{"formula": "intermetallic Ti5ZnGa2", "sg": "I4/mmm", "xc": "RPA@r2SCAN", "ΔEf [eV per atom]": -0.29}
{"formula": "FeSeO", "sg": "P21/c", "case": "+2.4% biaxial strain in the (100) plane", "xc": "r2SCAN", "calculated band gap Eg [eV]": 1.00}
{"formula": "hcp Co", "sg": "P63/mmc", "xc": "EAM (force field)", "total-energy difference E − E_Pm-3n [meV atom⁻¹]": -163.9}
{"formula": "C9H8INO2S", "sg": "P-1", "xc": "HSE06+D3(BJ)", "calculated band gap Eg [eV]": 3.68}
{"formula": "C13H6S12", "sg": "P-1", "xc": "r2SCAN+D3(BJ)", "mean atomic volume [Å³/atom]": 14.9, "lab value": "volume 15.35 Å³/atom (150 K, diffraction)"}
{"formula": "MgLaNi2Ga2", "sg": "P-3m1", "xc": "PBEsol", "ΔEf [eV per atom]": -0.47}
{"formula": "Ga7AlN4P4", "sg": "P3m1", "case": "sheared by +3.38% between the [0001] and [11-20] axes", "xc": "PET-OMat-S (machine-learned potential)", "E_strained − E_unstrained [meV atom⁻¹]": 2.768, "shear component of the stress tensor [GPa]": 1.630}
{"formula": "VCrB2 (vanadium chromium boride)", "sg": "Amm2", "case": "(001) plane strained biaxially by +1.5%", "xc": "SCAN+rVV10", "density of states within about 0.2 eV of the Fermi energy [states/eV per atom]": 0.525, "⟨vF⟩ [10⁵ m/s]": 3.618}
{"formula": "TaVSe5", "sg": "P-1", "xc": "PET-OMAD-S (machine-learned potential)", "G_VRH [GPa]": 37.04, "polycrystalline Young's modulus (Hill) [GPa]": 91.49, "Poisson's ratio νH in the Hill approximation": 0.235, "longitudinal sound velocity vl (polycrystalline) [km s⁻¹]": 3.868, "S-wave velocity of the polycrystalline material [km s⁻¹]": 2.277, "Debye temperature from elastic constants [K]": 273.1}
{"formula": "BeAs2 (beryllium arsenide)", "sg": "C2/c", "case": "under an applied pressure of 4 GPa", "xc": "TM", "hole effective mass (harmonic mean over directions) [m0]": 0.187}
{"formula": "Pt2PdFe9", "sg": "P4/mmm", "case": "-0.5% uniaxial strain along [001]", "xc": "PBEsol", "mean atomic volume [Å³/atom]": 12.4}
{"formula": "Hf3CrSe8 (hafnium chromium selenide)", "sg": "P-3m1", "xc": "HSE06", "max. atomic spin moment ms [μB]": 3.084}